Computed values

rhombohedral Pd3NiSb8 in R-3, #148; SevenNet-0 (machine-learned potential); elastic stiffness constant C44 11.10 GPa; Hill-averaged Poisson ratio 0.437; longitudinal acoustic velocity (polycrystalline average) 3.556 km s⁻¹; vt (polycrystal) 1.191 km s⁻¹; θD^el 141.8 K
hexagonal SnMoTe4 in P-6m2, #187; r2SCAN+rVV10; a-axis length 3.641 Å; lattice parameter c 14.90 Å
cubic Rb2KRhF6 in Fm-3m, #225; SevenNet-l3i5+D3(BJ) (machine-learned potential); V/N 18.1 Å^3/atom [experiment: volume = 17.48 Å³/atom (diffraction)]
monoclinic TaPtTe5 in P2_1/m, #11, point defect Ta_i[0], 28-atom supercell; r2SCAN+D3(BJ); DOS within ~0.4 eV of EF 0.309 states/eV per atom
orthorhombic SrLaCuS3 in Cmcm, #63; r2SCAN; E_f -1.96 eV/atom
Sc4TiAl3 in P4/mmm; LDA; DOS within ~0.4 eV of EF 0.875 states/eV per atom; spin polarization near the Fermi level 6.38 %; maximum spin magnetic moment on a single atom 1.558 Bohr magnetons
orthorhombic ordered PbSnSe1.5Te0.5 in Amm2, #38; rVV10 (remark: doubtful: the gap is so narrow that the bands may be inverted); average electron effective mass 0.16 m_e
cubic TiMnIrZn in F-43m, #216; MACE-MPA-0 (machine-learned potential); Voigt–Reuss–Hill shear modulus 59.26 GPa; isotropic Young's modulus in the Voigt–Reuss–Hill (VRH) scheme 159.4 GPa; elastic stiffness constant C11 203.8 GPa; elastic stiffness constant C12 155.7 GPa; elastic stiffness constant C44 106.6 GPa; Hill-averaged Poisson ratio 0.345
trigonal Sc3GaCN in P-3m1, #164, point defect Hf_Sc (next to 3 C), 1 out of 18; PBEsol; substitution energy -1.10 eV
BaH4O2I2 in C2/c, Te substituting for I, 1 in 8; HSE06; substitution energy 2.24 eV
Fe3Pt4Cu in P4/mmm; PBEsol; a-axis length 2.702 Å; lattice parameter c 14.65 Å
Sc3Pt4In in R-3m; r2SCAN; a-axis length 4.625 Å; lattice parameter c 22.91 Å